DFT results

crystal & symmetry & system & theory & remark & result & measured \\
\hline
SnHgSr & P6$_{3}$mc & -2% uniaxial strain along [0001] & r2SCAN & - & average DOS within approximately ±0.2 eV of the Fermi level 0.117 states/eV per atom; strain energy per atom 0.752 meV atom⁻¹; stress along the uniaxial loading direction (positive for tension) -0.462 GPa & - \\
CrGe & P213 & +1.5% biaxial strain in the (001) plane & HISS & - & average DOS within approximately ±0.2 eV of the Fermi level 0.370 states/eV per atom; spin polarisation of the electronic states near the Fermi level -7.38 %; largest local spin magnetic moment μ$_{spin}$ 3.930 μ_B & - \\
ZrRuSn & P-62m & - & AM05 & - & average DOS within approximately ±0.2 eV of the Fermi level 0.598 states/eV per atom & - \\
MoWNb$_{2}$ & Fm-3m & - & rSCAN & - & average DOS within approximately ±0.2 eV of the Fermi level 0.576 states/eV per atom; avg. Fermi velocity v$_{F}$ 8.187 10⁵ m/s & - \\
NbTi & Fd-3m & - & GW (G0W0 from PBE) & - & average DOS within approximately ±0.2 eV of the Fermi level 1.946 states/eV per atom; avg. Fermi velocity v$_{F}$ 3.027 10⁵ m/s & - \\
NbHfCS & P-6m2 & - & HSE06 & - & average DOS within approximately ±0.2 eV of the Fermi level 0.283 states/eV per atom & - \\
Sc$_{6}$O & P-31m & at 2 GPa & optB88-vdW & - & average DOS within approximately ±0.2 eV of the Fermi level 1.463 states/eV per atom & - \\
CdLiAs & R-3m & - & LDA & - & average DOS within approximately ±0.2 eV of the Fermi level 0.034 states/eV per atom & - \\
PtIrMoW & Pmmm & - & r2SCAN+rVV10 & - & average DOS within approximately ±0.2 eV of the Fermi level 0.541 states/eV per atom; avg. Fermi velocity v$_{F}$ 5.218 10⁵ m/s & - \\
Sn$_{4}$Fe$_{2}$RuIrSr$_{2}$ & C222 & on the lattice of Sr2IrRuFe2Ge4 & r2SCAN & - & average DOS within approximately ±0.2 eV of the Fermi level 0.538 states/eV per atom; spin polarisation of the electronic states near the Fermi level -8.25 %; largest local spin magnetic moment μ$_{spin}$ 2.681 μ_B & - \\
MnGa4 & Pnnm & - & r2SCAN & not the ground state; doubtful: it relaxed to a cell whose proportions differ from the given one's by over 8% & average DOS within approximately ±0.2 eV of the Fermi level 0.303 states/eV per atom; spin polarisation of the electronic states near the Fermi level -4.63 %; largest local spin magnetic moment μ$_{spin}$ 4.030 μ_B & MnGa4 (cubic PtHg4 type, Im-3m): ordered moment = 0.8 μB (for Mn, 1.5 K, neutron powder diffraction) \\
GaCo$_{4}$Y & F-43m & - & PBEsol & - & average DOS within approximately ±0.2 eV of the Fermi level 1.363 states/eV per atom; spin polarisation of the electronic states near the Fermi level -58.00 %; largest local spin magnetic moment μ$_{spin}$ 1.114 μ_B & GaCo4Y (alloy, P6/mmm): ordered moment = 0.9 μB (for Co, 293 K, neutron powder diffraction) \\
C15 NbCr2 & Fd-3m & - & rVV10 & - & average DOS within approximately ±0.2 eV of the Fermi level 1.222 states/eV per atom & - \\
Ni$_{4}$Pt & I4/m & -1.5% uniaxial strain along [110] & HSE06 & - & average DOS within approximately ±0.2 eV of the Fermi level 0.297 states/eV per atom; spin polarisation of the electronic states near the Fermi level -26.61 %; largest local spin magnetic moment μ$_{spin}$ 1.094 μ_B; strain energy per atom 0.098 meV atom⁻¹; stress along the uniaxial loading direction (positive for tension) 0.019 GPa & - \\
InSn$_{2}$N & R-3m & - & PBEsol & - & average DOS within approximately ±0.2 eV of the Fermi level 0.320 states/eV per atom; avg. Fermi velocity v$_{F}$ 10.35 10⁵ m/s; Hill shear modulus 18.34 GPa; modulus of elasticity (Hill average) 49.94 GPa; C11 119.3 GPa; C12 53.16 GPa & - \\
zinc diphosphide & P-3m1 & - & r2SCAN+rVV10 & - & average DOS within approximately ±0.2 eV of the Fermi level 0.270 states/eV per atom; avg. Fermi velocity v$_{F}$ 9.642 10⁵ m/s & - \\
Au$_{2}$NbTa & P4/mmm & - & HSE06 & doubtful & average DOS within approximately ±0.2 eV of the Fermi level 0.494 states/eV per atom; avg. Fermi velocity v$_{F}$ 5.774 10⁵ m/s & - \\
Zn$_{3}$Pt$_{2}$Sc & P6/mmm & +1% biaxial strain in the (0001) plane & HISS & - & average DOS within approximately ±0.2 eV of the Fermi level 0.481 states/eV per atom; strain energy per atom 1.823 meV atom⁻¹; average in-plane stress (σ$_{xx}$ + σ$_{yy}$)/2 (tensile > 0) 1.981 GPa & - \\
BiGa$_{2}$Sr & P4/mmm & on the lattice of SrSn2Bi & r2SCAN & - & average DOS within approximately ±0.2 eV of the Fermi level 0.391 states/eV per atom & - \\
GaSc$_{2}$P & Cmcm & +1% biaxial strain in the (001) plane, other dimensions held & HSE06 & - & average DOS within approximately ±0.2 eV of the Fermi level 0.373 states/eV per atom; strain energy per atom 2.584 meV atom⁻¹; average in-plane stress (σ$_{xx}$ + σ$_{yy}$)/2 (tensile > 0) 2.079 GPa & - \\
PbCu$_{2}$Te$_{3}$ & Imm2 & - & optPBE-vdW & - & average DOS within approximately ±0.2 eV of the Fermi level 0.676 states/eV per atom & - \\
Mo$_{3}$NbTaW & Cmm2 & - & HSE06 & - & average DOS within approximately ±0.2 eV of the Fermi level 0.413 states/eV per atom & - \\
SnCo$_{2}$Mn & Fm-3m & +1.5% biaxial strain in the (001) plane & PBEsol & - & average DOS within approximately ±0.2 eV of the Fermi level 0.342 states/eV per atom; avg. Fermi velocity v$_{F}$ 5.186 10⁵ m/s; spin polarisation of the electronic states near the Fermi level 79.06 %; largest local spin magnetic moment μ$_{spin}$ 3.165 μ_B; strain energy per atom 3.888 meV atom⁻¹; average in-plane stress (σ$_{xx}$ + σ$_{yy}$)/2 (tensile > 0) 3.368 GPa & unstrained SnCo2Mn (L2_1, Fm-3m): ordered moment = 4 μB (for Mn) \\
AlGaNAs & P222$_{1}$ & -2% biaxial strain in the (010) plane & PBEsol & doubtful: the average over energy may be far from the value at the Fermi level itself, and can even change the other way & average DOS within approximately ±0.2 eV of the Fermi level 0.193 states/eV per atom & - \\
AgCu$_{4}$Sr & F-43m & on the lattice of SrPd4Ag & PBEsol & - & average DOS within approximately ±0.2 eV of the Fermi level 0.527 states/eV per atom; direction-averaged ω$_{p}$ 4.578 eV; directionally averaged resistivity–mean free path product 14.49 10⁻¹⁶ Ω m² & - \\
GaPtSc & P6$_{3}$/mmc & on the lattice of TiPtGa & HSE06 & - & average DOS within approximately ±0.2 eV of the Fermi level 0.253 states/eV per atom & - \\
Cu$_{2}$WV & Cmmm & - & PBEsol & - & average DOS within approximately ±0.2 eV of the Fermi level 1.039 states/eV per atom; avg. Fermi velocity v$_{F}$ 3.593 10⁵ m/s; Hill shear modulus 57.72 GPa; modulus of elasticity (Hill average) 159.0 GPa; direction-averaged ω$_{p}$ 6.492 eV; directionally averaged resistivity–mean free path product 5.417 10⁻¹⁶ Ω m² & - \\
NiRh$_{2}$CoLa$_{2}$ & C2/m & +0.8% uniaxial strain along [010] & PBEsol & - & average DOS within approximately ±0.2 eV of the Fermi level 0.782 states/eV per atom; strain energy per atom 0.436 meV atom⁻¹; stress along the uniaxial loading direction (positive for tension) 0.980 GPa & - \\
TaTi$_{5}$Sb$_{2}$ & P-4m2 & - & PBEsol & - & average DOS within approximately ±0.2 eV of the Fermi level 1.551 states/eV per atom; C11 234.0 GPa; C12 99.49 GPa; C13 89.68 GPa; C33 242.8 GPa; C44 -7.07 GPa & - \\
Zn$_{4}$MoTi & P4/mmm & - & HSE06 & - & average DOS within approximately ±0.2 eV of the Fermi level 0.269 states/eV per atom; Hill shear modulus 55.45 GPa; modulus of elasticity (Hill average) 144.2 GPa; C11 240.7 GPa; C12 56.72 GPa; C13 84.81 GPa & - \\
RuZr$_{4}$ & I4/m & - & WC & - & average DOS within approximately ±0.2 eV of the Fermi level 1.143 states/eV per atom & - \\
W$_{6}$MoTa & P4/mmm & - & PBEsol & doubtful: the k-mesh, or the interpolation on it, may be too coarse & average DOS within approximately ±0.2 eV of the Fermi level 0.388 states/eV per atom & - \\